{"formula": "Sb2AsTe", "sg": "R-3m", "xc": "LDA", "cell volume per atom [Å3/atom]": 27.1}
{"formula": "tetragonal Mg5CoNi2O8", "sg": "P4/mmm, No. 123", "xc": "PBEsol", "remark": "not the ground state", "cell volume per atom [Å3/atom]": 9.1}
{"formula": "tetragonal CaPbSeS", "sg": "P4mm, No. 99", "xc": "SevenNet-0 (machine-learned potential)", "cell volume per atom [Å3/atom]": 26.9}
{"formula": "BaNiPdP4", "sg": "I-4m2", "xc": "r2SCAN+rVV10", "cell volume per atom [Å3/atom]": 18.5}
{"formula": "hexagonal K2AgAuS2", "sg": "P-6m2, No. 187", "case": "P-6m2-type order, 50% pairs of dissimilar atoms", "xc": "r²SCAN", "cell volume per atom [Å3/atom]": 24.8}
{"formula": "monoclinic Li2CdSiS2Se2", "sg": "Cc, No. 9", "case": "+0.75% (001) biaxial strain", "xc": "r²SCAN", "cell volume per atom [Å3/atom]": 22.4}
{"formula": "tetragonal MnRh2Pb4", "sg": "P4/mmm, No. 123", "xc": "r2SCAN+rVV10", "remark": "not the ground state", "cell volume per atom [Å3/atom]": 21.5}
{"formula": "tetragonal IrNi3Cu4", "sg": "I4/mmm, No. 139", "case": "at 15 GPa", "xc": "PBEsol", "cell volume per atom [Å3/atom]": 10.7}
{"formula": "trigonal Bi4As2Se3", "sg": "P-3m1, No. 164", "case": "-1.5% uniaxial deformation along [1-100]", "xc": "HSE06+D3", "cell volume per atom [Å3/atom]": 27.7}
{"formula": "orthorhombic KCNTe", "sg": "Pbcm, No. 57", "xc": "SevenNet-0 (machine-learned potential)", "cell volume per atom [Å3/atom]": 25.8}
{"formula": "triclinic In4ZrTe4", "sg": "P-1, No. 2", "xc": "PET-OMAD-S+D3(BJ) (machine-learned potential)", "cell volume per atom [Å3/atom]": 27.7}
{"formula": "orthorhombic Mg5Pd3", "sg": "Cmmm, No. 65", "xc": "MACE-MPA-0 (machine-learned potential)", "cell volume per atom [Å3/atom]": 17.4}
{"formula": "monoclinic Cs2CaSnO4", "sg": "P2/m, No. 10", "xc": "PBEsol", "cell volume per atom [Å3/atom]": 17.2}
{"formula": "monoclinic C14H8S6", "sg": "P2_1/c, No. 14", "xc": "r2SCAN+D3(BJ)", "cell volume per atom [Å3/atom]": 12.8, "experimental value": "volume = 13.42 Å³/atom (298 K, diffraction)"}
{"formula": "Au2AsPSe8", "sg": "P-4", "xc": "PBEsol", "cell volume per atom [Å3/atom]": 23.8}
{"formula": "rhombohedral CsLuCl2Br2", "sg": "R3m, No. 160", "xc": "PBEsol", "cell volume per atom [Å3/atom]": 32.4}
{"formula": "D022 NbPd3", "sg": "I4/mmm", "case": "+1.5% biaxial strain in the (110) plane", "xc": "r²SCAN", "cell volume per atom [Å3/atom]": 15.6, "experimental value": "unstrained NbPd3 (I4/mmm): volume = 15.01 Å³/atom (diffraction)"}
{"formula": "NbOBr2I", "sg": "C2", "xc": "MACE-MPA-0+D3(BJ) (machine-learned potential)", "cell volume per atom [Å3/atom]": 27.7}
{"formula": "Mg4Pt2Ag", "sg": "R-3m", "case": "-2.4% biaxial strain in the (0001) plane", "xc": "r²SCAN", "cell volume per atom [Å3/atom]": 17.5}
{"formula": "tetragonal Ca2ZrS2Se2", "sg": "I4/mmm, No. 139", "case": "at 2 GPa", "xc": "PET-MAD-S 1.6 (machine-learned potential)", "cell volume per atom [Å3/atom]": 25.1}
{"formula": "hexagonal ZrAgGa", "sg": "P6_3/mmc, No. 194", "xc": "PBEsol", "cell volume per atom [Å3/atom]": 17.8}
{"formula": "orthorhombic HfZr2Pt4Ge4", "sg": "Immm, No. 71", "xc": "PET-OMat-S (machine-learned potential)", "cell volume per atom [Å3/atom]": 17.5}
{"formula": "rhombohedral HgIn4P4Te", "sg": "R3m, No. 160", "xc": "PBEsol", "cell volume per atom [Å3/atom]": 26.9}
{"formula": "tetragonal BeCu2ZrS4", "sg": "I-42m, No. 121", "xc": "SevenNet-0 (machine-learned potential)", "cell volume per atom [Å3/atom]": 18.5}
{"formula": "trigonal PbBi2O6", "sg": "P-31m, No. 162", "xc": "r²SCAN", "cell volume per atom [Å3/atom]": 16.1}
{"formula": "trigonal LaIrSbO6", "sg": "P312, No. 149", "case": "-4.5% (0001) biaxial strain", "xc": "MACE-MPA-0 (machine-learned potential)", "cell volume per atom [Å3/atom]": 13.7}
{"formula": "cubic Ne", "sg": "Im-3m, No. 229", "case": "at 2 GPa", "xc": "HSE06+D3", "remark": "doubtful: two programs disagree under rVV10", "cell volume per atom [Å3/atom]": 15.1}
{"formula": "orthorhombic FeCo4Pd2Pt3", "sg": "Pmm2, No. 25", "case": "at 10 GPa", "xc": "PBEsol", "cell volume per atom [Å3/atom]": 12.4}
{"formula": "monoclinic CoPtPd2Si4", "sg": "Pm, No. 6", "xc": "vdW-DF-cx", "cell volume per atom [Å3/atom]": 14.1}
{"formula": "Ga2S2Te", "sg": "I41md", "case": "+0.5% uniaxial strain along [100]", "xc": "HSE06", "remark": "doubtful: the cell may not be fully relaxed", "cell volume per atom [Å3/atom]": 26.2}
{"formula": "orthorhombic Pd5SnAs2", "sg": "Immm, No. 71", "xc": "r2SCAN+rVV10", "cell volume per atom [Å3/atom]": 16.7}
{"formula": "tetragonal Mg2Ti2Ir2InAl", "sg": "P-4m2, No. 115", "case": "+1% (001) biaxial strain", "xc": "HSE06", "cell volume per atom [Å3/atom]": 15.7}